| compound | space group | system | functional | remark | result | expt. |
|---|---|---|---|---|---|---|
| ZnTe | F-43m | (331) surface | r²SCAN+rVV10 | may be polar | surface energy 0.60 J m-2 | ZnTe (F-43m): surface energy = 0.56 J/m² ((110) face, fracture energy, fracture experiments) |
| Ti7Si4N13 | R-3m | - | DFT (r2SCAN) | - | atomic volume 10.0 Å³/atom | - |
| cubic La$_{3}$CaTe$_{4}$ | No. 221 | - | r²SCAN+rVV10 | - | formation energy -1.84 eV/atom | - |
| cubic In$_{2}$O$_{3}$ | - | - | r²SCAN+rVV10 | - | bulk modulus 174 GPa | bulk modulus = 194 GPa (powder, XRD equation of state) |
| Cs4BeBiAs | P21/m | - | r²SCAN+rVV10 | - | atomic volume 46.8 Å³/atom | - |
| triclinic Be$_{4}$Ac$_{3}$NdO$_{10}$(-111) slab | No. 1 | - | DFT (r2SCAN) | - | surface energy 1.20 J m-2 | - |
| orthorhombic Cu$_{3}$Ni$_{5}$Mn$_{2}$Gd$_{2}$(110) slab | No. 36 | - | DFT (r2SCAN) | - | surface energy 1.78 J m-2 | - |
| rhombohedral AlBe$_{8}$CoFeSi | No. 160 | - | r²SCAN with the gap of HSE06, with independent particles | - | film extinction coefficient at 365 nm 2.53; refractive index n of the film at 365 nm 4.28 | - |
| trigonal RhRuTc$_{6}$Y$_{4}$ | No. 164 | - | DFT (r2SCAN) | - | volumetric mass density 8.76 g/cm^3; energy relative to competing phases 1 meV/atom; cohesion energy 5.79 eV/atom; DOS at the Fermi level 0.69 per eV per atom | - |
| Na4Ag3Al10Si4 | I4/mmm | (001) surface | DFT (r2SCAN) | - | surface energy 0.27 J m-2 | - |
| monoclinic Zn$_{3}$HgSb$_{8}$ | No. 4 | temperature: 600, bands: hse06, carriers: holes, doping: 19 | strained cells' stresses (r²SCAN+rVV10) | - | longitudinal modulus M passed to AMSET 75 GPa | - |
| Hg2MoO4 | C2/c | - | r²SCAN with independent particles and HSE06's gap, where absorption reaches 1 per μm | by direct transitions alone, 0.46 eV above the indirect gap | photon energy at α = 1 × 10⁴ cm⁻¹ 3.62 eV | - |
| cubic Ga$_{2}$Hf$_{6}$O | No. 225 | - | DFT (r2SCAN) | - | atomic volume 18.2 Å³/atom | - |
| CsGaSe2-mC64 | C2/c | - | hybrid DFT (HSE06) | - | calculated E$_{g}$ (direct) 2.98 eV | - |
| rhombohedral AlGaZn$_{2}$ | No. 166 | - | r²SCAN+rVV10 | - | volumetric mass density 6.13 g/cm^3; energy relative to competing phases 60 meV/atom; cohesion energy 2.48 eV/atom; DOS at the Fermi level 0.36 per eV per atom | - |
| trigonal Ni$_{8}$Mg$_{9}$O$_{18}$ | No. 150 | - | r²SCAN+U | - | atomic volume 9.3 Å³/atom | - |
| VO | Pmmn | temperature: 300, mass of: V, mass: 24.3 | Boltzmann equation in r²SCAN+U, with V's mass set to 24.3 | without scattering by spins | κ$_{ph}$ along b (300 K, Peierls–Boltzmann equation, r²SCAN+U, mass substitution on one element) 97.53 W/m-K; c-axis lattice thermal conductivity at 300 K from the Boltzmann transport equation in r2SCAN+U with the atomic mass of one element modified 88.94 W/m-K | - |
| monoclinic WAlO$_{4}$ | No. 12 | - | r²SCAN+U | - | shear modulus G 153 GPa; elastic modulus (E) 385 GPa | - |
| BiAsSe3 | Pnma | (101) surface | r²SCAN+rVV10 | perhaps lowered by a distortion | surface energy 0.24 J m-2 | - |
| tetragonal TcMo$_{2}$(102) slab | No. 131 | - | r²SCAN+rVV10 | - | surface energy 3.54 J m-2 | - |
| orthorhombic Al$_{3}$Ge$_{10}$P$_{3}$ | No. 25 | - | r²SCAN+rVV10 | - | magnetization M 0.00 Bohr magnetons per atom | - |
| orthorhombic MgSc$_{2}$B$_{6}$ | No. 51 | - | DFT (r2SCAN) | - | phonon-limited resistivity at 300 K along the most conductive direction (r2SCAN, with any spin-orbit correction) 10.31 μΩ·cm | - |
| orthorhombic Ga$_{9}$ZnV$_{4}$ | No. 65 | - | DFT (r2SCAN) | - | volumetric mass density 6.91 g/cm^3; energy relative to competing phases 3 meV/atom; cohesion energy 3.55 eV/atom; DOS at the Fermi level 0.49 per eV per atom | - |
| hexagonal ReCa$_{3}$N$_{3}$ | No. 176 | - | DFT (r2SCAN) | the magnetic order is undecided | magnetization M 0.29 Bohr magnetons per atom | - |